| formula | symmetry | theory | lattice parameter along the a axis [angstrom] | experiment |
|---|---|---|---|---|
| vacancy-ordered double perovskite Rb2TeBr6 | Fm-3m | GGA-PBE | 11.097 | a = 10.713 Å (X-ray diffraction) |